DFT results

1. Si-III, (111) in-plane biaxial strain of -1%: r2SCAN meta-GGA volume 18 Å³/atom [observed: unstrained Si (Ia-3): volume 18.26 Å³/atom (diffraction)]
2. rock-salt TiC [Fm-3m]: GFN1-xTB (tight binding) volume 10 Å³/atom [observed: volume 10.13 Å³/atom (diffraction)]
3. Ni3In2Ge [P6/mmm]: MACE-MPA-0 (machine-learned potential) volume 17 Å³/atom
4. Ba1 Br1 Te1 [Immm]: DFT (PBEsol) volume 38 Å³/atom
5. BeZn2 [I4/mmm]: LAK volume 13 Å³/atom
6. Cu2 V3 [I4/mmm], under an applied pressure of 6 GPa: r2SCAN+D3(BJ) volume 12 Å³/atom
7. C15 TaCr₂, under uniaxial strain of +1% in the [111] direction: DFT (PBEsol) volume 13 Å³/atom [observed: unstrained TaCr2 (P63/mmc): volume 14.11 Å³/atom (diffraction)]
8. ordered Mg₀.₅Zn₀.₅O [P4/mmm], under an applied pressure of 10 GPa: PBEsol+D3 volume 9 Å³/atom
9. As1 Ba1 O6 Os1 [P312]: GAM (remark: not the ground state) volume 15 Å³/atom
10. Ba1 Cu2 Se2 [I4/mmm]: r2SCAN meta-GGA volume 22 Å³/atom [observed: volume 21.52 Å³/atom (diffraction)]
11. Co2 Mg1 Ta1 [P4/mmm], (001) in-plane biaxial strain of -0.8%: r2SCAN+rVV10 volume 14 Å³/atom
12. O8 Sc4 Sn1 [C2/m]: r2SCAN meta-GGA volume 13 Å³/atom
13. TiNi [Pnma]: SOGGA11 (remark: doubtful: it relaxed to a cell whose proportions differ from the given one's by over 8%) volume 15 Å³/atom [observed: TiNi (P21/m): volume 13.70 Å³/atom (diffraction)]
14. Al1 Ca1 Sr1 [P4/nmm]: HSE06 hybrid DFT volume 36 Å³/atom
15. lakargiite (CaZrO₃): SevenNet-0 (machine-learned potential) volume 13 Å³/atom [observed: volume 12.87 Å³/atom (diffraction)]
16. Cd1 Sb2 [I4₁22], (110) in-plane biaxial strain of +0.75%: r2SCAN meta-GGA volume 32 Å³/atom